DFT results

Sc2GeO5 [C2/c, #15]; HSE06; average volume per atom: 12.5 A^3/atom
ThNi2 [Cmmm], no spin; r²SCAN; average volume per atom: 18.1 A^3/atom; vs lab value: ThNi2 (P6/mmm): volume = 17.47 Å³/atom (diffraction)
In4HgAs4Se [R3m, #160]; r2SCAN+rVV10; average volume per atom: 28.4 A^3/atom
La2Au3Sb [Pmm2]; r2SCAN+rVV10; average volume per atom: 25.3 A^3/atom
ZnRu2Sc3 [P4/mmm, #123]; r²SCAN; average volume per atom: 17.1 A^3/atom
BiTmO3 [Ibca, #73]; r²SCAN; average volume per atom: 15.5 A^3/atom
Al2Mg2O5 [Ima2, #46]; r2SCAN+rVV10; average volume per atom: 9.6 A^3/atom
Ta5Sr2O9 [P4/mmm, #123]; r²SCAN; average volume per atom: 12.9 A^3/atom
CoLaN3 [C2/m, #12]; r²SCAN; average volume per atom: 15.7 A^3/atom
Cs2AsTe3 [P21/c, #14]; r2SCAN+rVV10; average volume per atom: 42.1 A^3/atom
K2MgMo2O8·2H2O [P-1]; r2SCAN+rVV10; average volume per atom: 12.8 A^3/atom
Mg17Al11Pb [Cm]; r²SCAN; average volume per atom: 20.2 A^3/atom
In4Ti2N [P-3m1, #164], without spin polarization; r²SCAN; average volume per atom: 19.3 A^3/atom
ScBiO4 [I41md, #109]; r²SCAN; average volume per atom: 13.0 A^3/atom
SnBa3O5 [Amm2, #38]; r²SCAN; average volume per atom: 17.7 A^3/atom
CuRh2Sb [Fm-3m, #225]; r2SCAN+rVV10; average volume per atom: 14.5 A^3/atom
GaMg6Li [Amm2, #38]; r²SCAN; average volume per atom: 20.9 A^3/atom
Be3Ta2 [P-3m1, #164]; r²SCAN; average volume per atom: 12.3 A^3/atom
Ga3Co6Fe [P21/m, #11]; r²SCAN; average volume per atom: 11.6 A^3/atom
NdAsTe [Pnma, #62]; r2SCAN+rVV10; average volume per atom: 27.0 A^3/atom
Au3La [P63/mmc, #194]; r²SCAN; average volume per atom: 22.7 A^3/atom
Ti3CN2 [P-3m1, #164]; r²SCAN; average volume per atom: 9.7 A^3/atom
HoMgCu [P-62m]; r²SCAN; average volume per atom: 20.8 A^3/atom
In2Cu2TeS3 [C2, #5]; r²SCAN; average volume per atom: 23.2 A^3/atom
Ag2Ba [Imma, #74]; LDA; average volume per atom: 25.4 A^3/atom; vs lab value: volume = 27.99 Å³/atom (293 K, diffraction)
NiZr4O28P7 [P1, #1]; r²SCAN; average volume per atom: 15.2 A^3/atom
LiSCN [Pnma, #62]; HSE06; average volume per atom: 15.4 A^3/atom
Lu5Si3C [P63/mcm]; r²SCAN; average volume per atom: 20.0 A^3/atom
Ba2Ga3Ge [P-6m2]; r2SCAN+rVV10; average volume per atom: 27.9 A^3/atom
AgCd2ScSe2S2 [Cm]; r2SCAN+rVV10; average volume per atom: 26.0 A^3/atom
Ta2Sc2C3 [C2/m, #12]; r²SCAN; average volume per atom: 13.5 A^3/atom
Ag11CrV12F72 [C2/m]; r²SCAN; average volume per atom: 15.0 A^3/atom